Computed values

With r²SCAN, we obtain for ZnN6 in C2 an atomic volume of 14.1 Å³/atom. With PET-OMat-S+D3(BJ) (machine-learned potential), we obtain for Zn2SnGeN4 in I-4 (-1% uniaxial strain along [001]) an atomic volume of 12.5 Å³/atom. With MACE-MPA-0 (machine-learned potential), we obtain for SrLi2PtPb in I4mm an atomic volume of 23.7 Å³/atom. Calculations on K3MgCoBiO6 in C2 with HSEsol yield an atomic volume of 13.2 Å³/atom. Calculations on CaAl2C2 in P-3m1 (-2.4% biaxial strain in the (0001) plane) with r²SCAN yield an atomic volume of 12.5 Å³/atom. Calculations on CaMgSi3 in Pmn2_1 with PET-OMAD-S (machine-learned potential) yield an atomic volume of 22.2 Å³/atom. Calculations on Sr2Ir2AlSi in P4mm with SCAN yield an atomic volume of 23.3 Å³/atom. Calculations on Zr3Li3Cu2 in P-62m with PET-OMAD-S (machine-learned potential) yield an atomic volume of 18.1 Å³/atom. Calculations on indium monosulfide in R-3m with r2SCAN+D3(BJ) yield an atomic volume of 26.5 Å³/atom. Measurements on InS (Pnnm) find a volume of 23.29 Å³/atom (diffraction). With LDA, we obtain for TiIrRhIn in I-4m2 an atomic volume of 15.0 Å³/atom. With r²SCAN, we obtain for scandium oxide in C2/m an atomic volume of 12.0 Å³/atom. In experiments on Sc2O3 (Ia-3), the volume is 11.92 Å³/atom (diffraction). With GGA-PBEsol, we obtain for Ta5Rh in P4/mmm (+1% biaxial strain in the (001) plane) an atomic volume of 17.1 Å³/atom. Calculations on BaGa3Sn in I4mm with r²SCAN yield an atomic volume of 24.9 Å³/atom. With GGA-PBEsol, we obtain for Ti3SnO8 in Immm an atomic volume of 10.8 Å³/atom. Calculations on KAsF6 in R-3 (+3% uniaxial strain along [0001]) with PET-OMat-S (machine-learned potential) yield an atomic volume of 15.6 Å³/atom. In the lab, unstrained KAsF6 (R-3) shows a volume of 14.17 Å³/atom (291 K, diffraction). With GFN1-xTB (tight binding), we obtain for zinc-blende aluminum phosphide (+2% uniaxial strain along [110]) an atomic volume of 21.7 Å³/atom. With SevenNet-l3i5 (machine-learned potential), we obtain for calcium metaborate in Cccm an atomic volume of 9.9 Å³/atom. Experiment gives CaB2O4 (Pccn) a volume of 10.35 Å³/atom (diffraction). Calculations on InAuO2 in P63/mmc with HSE06 yield an atomic volume of 14.7 Å³/atom. Calculations on Na2GeBr2Cl2 in Cmmm with PET-OMat-S (machine-learned potential) yield an atomic volume of 28.1 Å³/atom. With r2SCAN-L, we obtain for Sc2Se3 in C2/m an atomic volume of 24.0 Å³/atom. With HSE12s+SOC, we obtain for Ba2Pt2SnSbGe4 in Amm2 an atomic volume of 23.3 Å³/atom. Calculations on Al6P3AsSb2 in P3m1 (+1% uniaxial strain along [0001]) with revTPSS yield an atomic volume of 23.9 Å³/atom. Calculations on In2AlGaS4 in I-42m with vdW-DF yield an atomic volume of 25.9 Å³/atom. With GGA-PBEsol, we obtain for Sr2MnSnO6 in I4/m (+1.2% biaxial strain in the (001) plane) an atomic volume of 12.2 Å³/atom.